Calculated properties

When a neutral As vacancy (7-fold site) in Ca3In2As4 (Pnnm) (36-atom cell, from the pure elements) is calculated with PET-OMat-S (machine-learned potential), the defect formation energy is 1.7 eV. We ran DFT-LDA on the β-germanium(IV) nitride (0001) surface (P6$_{3}$/m) (7.7 Å film) (remark: doubtful: it includes the strain energy of another functional's geometry) and found that its surface energy per unit area is 2.4 J/m2. When the (100) surface of SiGe5 (I-4m2) (4.0 Å film, hydrogen-capped) is calculated with DFT (r2SCAN), the slab thickness between the outermost non-H nuclei is 2.000 Å and the shortest distance between non-H atoms is 2.376 Å. We ran PW91 on copper at the gold position in delta-SnAu (25% Cu) and found that its average DOS within approximately ±0.4 eV of the Fermi level is 0.366 states/eV per atom. When the (0001) surface of hcp Ni (P63/mmc) (11.9 Å film) is calculated with DFT-LDA, the average nearest-neighbor distance is 2.411 Å, the vertical distance between the film's topmost and bottommost nuclei is 9.882 Å and the smallest interatomic separation is 2.407 Å. We ran PET-OMat-S (machine-learned potential) on the orthorhombic SnCu$_{2}$Mg$_{2}$Sb (100) surface (Pmn2$_{1}$) (6.5 Å film) and found that its surface energy per unit area is 0.8 J/m2. We ran hybrid DFT (HSE06) on a neutral missing tin atom in orthorhombic SnGeO$_{4}$ (Cmmm) (24-atom cell) (remark: doubtful) and found that its computed max. energy gap near E$_{F}$ is 1.179 eV. We ran PET-MAD-S 1.6 (machine-learned potential) on NbRu2Al (P4/mmm) and found that its volume is 15 Å3/atom. As measured, NbRu2Al (Fm-3m) has a volume of 14.43 Å³/atom (diffraction). We ran DFT (PBE) on monoclinic InCdBa$_{3}$Sb$_{4}$ (Cm) and found that its average DOS within approximately ±0.4 eV of the Fermi level is 0.247 states/eV per atom. We ran LAK on Se substituting for N (next to 4 Hf and 2 Nb) in Hf3NbN4 (Pm-3m) (12.5% Se) and found that its average DOS within approximately ±0.4 eV of the Fermi level is 0.413 states/eV per atom. When zinc at the cadmium position in rhombohedral HgCdSSe (R3m) (1 in 7) is calculated with PET-OMat-S+D3(BJ) (machine-learned potential), the substitution energy is -0.3 eV. When the rocksalt yttrium bismuthide (001) surface (15.6 Å film) is calculated with DFT (PBEsol), the surface energy per unit area is 0.6 J/m2.